AuNiBi2 (space group P-3m1), on the lattice of PdNiBi2 / vdW-DF-C09 / density of states within about 0.2 eV of the Fermi energy: 0.422 states/eV per atom / average Fermi velocity: 6.892 10⁵ m/s
GaIn2P3 (space group I-4m2, No. 119), -1% (001) biaxial strain / PBEsol (remark: without LO-TO splitting) / highest-frequency Γ mode without LO–TO splitting: 347 cm-1
ordered Mg0.5Hg0.5Te5 (space group C2/m, No. 12) / r2SCAN+D3(BJ) / density of states within about 0.4 eV of the Fermi energy: 0.288 states/eV per atom
ordered Si0.5Ge0.5 (space group P-3m1, No. 164), -2.4% (0001) biaxial strain / Tersoff (force field) (remark: without LO-TO splitting) / highest-frequency Γ mode without LO–TO splitting: 532 cm-1 [experimental value: Si0.5Ge0.5 (diamond-type random alloy, Fd-3m): highest zone-centre phonon 490 cm⁻¹ (film, 300 K, Raman scattering)]
PtCo2Fe3 (space group P-3m1, No. 164) / rSCAN / net magnetic moment μ: 2.26 Bohr magnetons per atom
MoTiBa2S6 (space group P-3m1, No. 164) / MACE-MPA-0 (machine-learned potential) / lowest ω_opt(Γ) (< 0 if imaginary): -60.57 cm-1
Ta2YTiO8 (space group C2, No. 5) / PBE / mean bond length between the Ti site and its 8 nearest neighbours: 2.254 Å
Ba2CsAsBr2 (space group P-6m2, No. 187), +1.5% (0001) biaxial strain / r2SCAN (remark: without LO-TO splitting) / highest-frequency Γ mode without LO–TO splitting: 154 cm-1
NaGdO2 (space group I41/amd), +3% biaxial strain in the (001) plane / PBE / a-axis lattice constant: 4.818 Å / lattice parameter c: 10.26 Å / mass per unit volume: 5.920 g/cc / nearest-neighbor distance averaged over all atoms: 2.334 Å / shortest center-to-vertex distance in the O coordination polyhedron: 2.305 Å / maximum first-shell O–neighbour separation r_max: 2.423 Å [experimental value: unstrained NaGdO2 (tetragonal α-LiFeO2 structure, I41/amd): a = 4.66, c = 10.52 Å]
ordered HfNCl0.5Br0.5, 2D sheet / PBE (remark: doubtful) / IP: 6.62 eV
alpha-mercury sulfide, (0001) biaxial strain, ε∥ = -3%, ε⊥ = 0 / revPBE+D3(BJ) / lowest ω_opt(Γ) (< 0 if imaginary): 38.17 cm-1
GaIn2Sb3 (space group P3m1, No. 156) / r2SCAN / density of states within about 0.2 eV of the Fermi energy: 0.015 states/eV per atom